Simulation summary

At the DFT (PBEsol) level, Y2Cu2O5 [No. 84] shows an elastic constant C33 of 371.7 GPa, an elastic constant C44 of 31.23 GPa, a Poisson's ratio (Hill average) of 0.352, a longitudinal speed of sound in a polycrystal of 6.137 km/s, a transverse speed of sound in a polycrystal of 2.934 km/s and an elastic Debye temperature of 434.1 K.
At the hybrid DFT (HSE06) level, alpha-Mg2C3 ((001) in-plane biaxial strain of +2%) shows a lattice constant a of 5.371 Å, a lattice constant b of 6.523 Å, a lattice constant c of 3.663 Å, a density of 2.190 g/cm³, a mean distance to the nearest neighbour of 1.683 Å and a shortest distance from Mg to its first shell of neighbours of 2.221 Å. As measured, Mg2C3 (Pnnm) has a = 5.279 Å (powder X-ray diffraction, on the paper's own axes). As measured, unstrained Mg2C3 (Pnnm) has a density of 2.204 g/cm³ (X-ray).
At the DFT (PBEsol) level, TiVO4 [No. 26] shows a density of states within about 0.4 eV of the Fermi level of 0.424 states/eV per atom, a spin polarisation near the Fermi level of 76.99 % and a largest spin moment on one atom of 0.766 μB.
According to DFT (PBEsol), BeZn3Se4 [No. 121] has an energy of formation of -0.69 eV per atom.
At the DFT (PBEsol) level, Mn4HgO5 [I4/m] (on the lattice of Cd4HgO5) shows a reflectance at 589 nm of 19.18 %, a refractive index at 589 nm of 2.198, an extinction coefficient at 589 nm of 0.807, a refractive index at 193 nm of 1.647 and an extinction coefficient at 193 nm of 1.342.
According to r2SCANh, ordered In0.5Sc0.5N [No. 164] has a calculated band gap of 2.04 eV.
According to DFT (r2SCAN), AlHf2NbO8 [No. 119] has a hole mass (harmonic mean over directions) of 2.104 m_e and a median energy of the optical transitions of 8.674 eV.
At the DFT (PBEsol) level, Ti4NbCo5 [No. 123] (P = 16 GPa) shows a change in volume of -6.575 %.
At the DFT (PBEsol) level, Ru6CoCu [No. 200] (remark: doubtful) shows a net moment of 0.15 μB per atom.
According to DFT (PBEsol), Ti8AgAuIn6 [I4/mmm] has a volume of 17.9 Å³ per atom.
At the r2SCAN+SOC level, MgYRh2Si2 [No. 164] shows a volume of 16.8 Å³ per atom.
According to DFT (PBEsol), RbZnCoH6 [No. 149] has a lattice constant a of 4.415 Å, a lattice constant c of 5.915 Å, a density of 3.590 g/cm³ and a mean distance to the nearest neighbour of 1.686 Å.
At the HSEsol level, alpha-B [No. 166] shows a calculated smallest direct gap of 2.425 eV. In experiments on B (amorphous), the smallest direct gap is 2.08 eV (298 K, onset of direct absorption, tentative assignment, 0.37 um film, optical absorption).
According to DFT (r2SCAN), YRu2Zn3 [P6/mmm] has a bulk modulus of 137 GPa.
According to PET-MAD-S 1.6 (machine-learned potential), ε1-Cu3Ge [No. 59] (-1% axial strain in the [100] direction) has a volume of 12.3 Å³ per atom.
According to DFT (PBEsol), Fe3SnCd2 [P4/mmm] has a bulk modulus of 101 GPa.
At the DFT (PBEsol) level, CrMnAs2 [No. 31] shows a net moment of 0.75 μB per atom.
At the DFT (PBEsol) level, monoclinic WO3 [No. 14] ((010) in-plane biaxial strain of +1.5%) shows a lattice constant a of 7.757 Å, a lattice constant b of 7.486 Å, a lattice constant c of 10.94 Å, a density of 6.844 g/cm³, a mean distance to the nearest neighbour of 1.808 Å and a shortest distance from W to its first shell of neighbours of 1.780 Å. In experiments on WO3 (monoclinic, P21/c), a = 7.297, b = 7.528, c = 7.68 Å (powder, P21/n setting, XRD Rietveld refinement, on the paper's own axes). In experiments on unstrained WO3 (monoclinic, P21/c), the density is 7.2 g/cm³.
At the hybrid DFT (HSE06) level, CeRu2As2 [No. 139] shows a net moment of 0.18 μB per atom. Experimentally, CeRu2As2 (I4/mmm) has a saturation moment per atom of 0.234 μB (powder, in a saturating field, along c, 2 K, high-field magnetisation along the easy axis).
According to SevenNet-l3i5 (machine-learned potential), SrGeF [R-3m] (remark: without LO-TO splitting) has a top optical phonon of 233 cm⁻¹.
At the DFT (PBEsol) level, MgIn [No. 12] shows an energy of formation of -0.10 eV per atom.
According to DFT (r2SCAN), LuZnPO [No. 166] (-2.4% axial strain in the [0001] direction) has an energy relative to the unstrained cell of 5.464 meV/atom and a uniaxial stress, positive in tension of -4.509 GPa.
At the hybrid DFT (HSE06) level, Cd3SnTe4 [No. 221] (+2.25% shear deformation between [110] and [001]) shows a calculated band gap of 0.00 eV.
According to DFT (PBEsol), Ti2CoMg [F-43m] has an energy of formation of 0.14 eV per atom.
According to DFT (PBEsol), Zr3Ga3Al2 [No. 47] has an energy of formation of -0.55 eV per atom.
According to r2SCAN+rVV10, HfSn4S8Se2 [P3m1] has an energy of formation of -0.79 eV per atom.
At the MACE-MPA-0 (machine-learned potential) level, TmCsTe2 [No. 166] shows a volume of 39.3 Å³ per atom.
At the DFT (PBEsol) level, Cs2Tl2NiPdSe4 [Pmm2] (remark: doubtful: the gap is so narrow that the bands may be crossed or inverted) shows a calculated smallest direct gap of 0.194 eV.
At the hybrid DFT (HSE06) level, ordered Zn0.875Mg0.125Se0.875Te0.125 [No. 156] shows an energy of formation of -0.89 eV per atom.
According to hybrid DFT (HSE06), ordered Cd0.75Hg0.25Te [No. 42] (-0.75% axial strain in the [110] direction) has a longest distance from Cd to its first shell of neighbours of 2.841 Å.
According to DFT (LDA), Heusler FeCo2Ge [Fm-3m] has a volume of 10.9 Å³ per atom.
At the OFR2 level, ordered Hf0.5Zr0.5B2 [No. 191] ((10-10) in-plane biaxial strain of -3%) shows a density of states within about 0.2 eV of the Fermi level of 0.099 states/eV per atom, an energy relative to the unstrained cell of 37.49 meV/atom and a mean in-plane stress, positive in tension of -20.69 GPa.